Calculated properties

PET-OMat-S (machine-learned potential) gives CuNiAl (space group Pmmm) a V/N of 14.4 Å^3/atom. LDA gives PbGeO2 (space group C2/m) (at 3 GPa) a V/N of 14.9 Å^3/atom. SevenNet-0+D3(BJ) (machine-learned potential) predicts that 1T-SnSe₂ (biaxially strained by +3% in the (0001) plane) has a V/N of 25.5 Å^3/atom. Experiment gives unstrained SnSe2 (P-3m1) a volume of 25.73 Å³/atom (diffraction). PET-OMat-S (machine-learned potential) predicts that Sr₃PCl₃ (space group Pm3̄m) has a V/N of 31.7 Å^3/atom. r²SCAN predicts that rock-salt InN (space group Fm-3m) (-0.75% uniaxial strain along [001]) has a V/N of 12.6 Å^3/atom. In experiments on unstrained InN (P63mc), the volume is 15.39 Å³/atom (diffraction). GGA-PBE gives CuZn2O3 (space group P3m1) a V/N of 12.2 Å^3/atom. r²SCAN predicts that Cs₂AuBiI₆ (space group P4/mmm) has a V/N of 45.1 Å^3/atom. r²SCAN gives NaBiTi2O6 (space group R3) a V/N of 11.7 Å^3/atom. MACE-MPA-0 (machine-learned potential) predicts that ScY (space group P6̄m2) has a V/N of 28.6 Å^3/atom. RPBE predicts that ScCu₂ (space group I4/mmm) (P = 15 GPa) has a V/N of 14.0 Å^3/atom. PBE+D3(BJ) gives ZnSnO₂ (space group P4mm) a V/N of 16.8 Å^3/atom. GGA-PBEsol gives YGa₃ (space group Pm3̄m) (P = 10 GPa) a V/N of 16.8 Å^3/atom. r²SCAN gives ScPdSn (space group F4̄3m) a V/N of 21.5 Å^3/atom. SevenNet-0+D3(BJ) (machine-learned potential) gives HfZr₃S₈ (space group I4̄2m) a V/N of 20.1 Å^3/atom. rigid-ion Morse (force field) gives Fe₂O₃ (space group R3̄c) a V/N of 9.5 Å^3/atom. As measured, it has a volume of 10.06 Å³/atom (diffraction). LDA gives monoclinic GaAlO₃ (space group C2/m) a V/N of 9.8 Å^3/atom. LDA predicts that Mg₂Cd₂ZnHgTe₆ (space group C2) (biaxially strained by +0.5% in the (100) plane) has a V/N of 31.8 Å^3/atom. r²SCAN gives LaAgO3 (space group R-3c) (started as R3c) a V/N of 13.5 Å^3/atom. MACE-MPA-0 (machine-learned potential) predicts that Ge2HfTiO8 (space group Immm) has a V/N of 10.7 Å^3/atom. GGA-PBEsol predicts that GeSiO₄ (space group P321) (uniaxial strain ∥ [0001]: +2%) has a V/N of 16.9 Å^3/atom. Stillinger-Weber (force field) predicts that 10H-ZnS (space group P63mc) (+0.8% biaxial strain in the (0001) plane) has a V/N of 19.9 Å^3/atom. When unstrained ZnS (10-layer polytype, P63mc) is measured, the volume is 19.76 Å³/atom (diffraction). PET-MAD-S 1.6 (machine-learned potential) predicts that MgGa₂GeN₄ (space group I4̄) has a V/N of 11.5 Å^3/atom. LDA predicts that Mo₂Se₃Te (space group P3m1) (biaxially strained by +1.6% in the (0001) plane) has a V/N of 20.8 Å^3/atom. GFN1-xTB (tight binding) gives GaAlAs2 (space group P3m1) a V/N of 22.8 Å^3/atom. GGA-PBE predicts that Pb₂MoWO₈ (space group I4̄) (uniaxial strain ∥ [110]: -1%) has a V/N of 15.7 Å^3/atom. GGA-PBEsol gives Pd₂InSb (space group Pmn2₁) a V/N of 19.0 Å^3/atom. GGA-PBEsol gives fcc Ir (space group Fm3̄m) a V/N of 14.0 Å^3/atom. Measurements on Ir (Fm-3m) find a volume of 14.15 Å³/atom (diffraction). LDA gives MnSbSe2I (space group C2/m) (spins ferromagnetic) a V/N of 25.5 Å^3/atom. When MnSbSe2I (C2/m) is measured, the volume is 27.15 Å³/atom (153 K, diffraction). LDA gives rutile CrO2 (space group P42/mnm) (remark: not the ground state) a V/N of 9.0 Å^3/atom. In experiments on it, the volume is 9.50 Å³/atom (diffraction). GGA-PBE gives GeSi₄ (space group R3m) a V/N of 21.4 Å^3/atom. PET-OMat-S (machine-learned potential) gives MnCo₇ (space group P4/mmm) (biaxially strained by -1.2% in the (001) plane) a V/N of 10.9 Å^3/atom. PET-OMat-S+D3(BJ) (machine-learned potential) gives SiO₂ (space group I4̄m2) (biaxially strained by +1.5% in the (100) plane) a V/N of 21.6 Å^3/atom. In experiments on unstrained SiO2 (P3221), the volume is 12.54 Å³/atom (diffraction).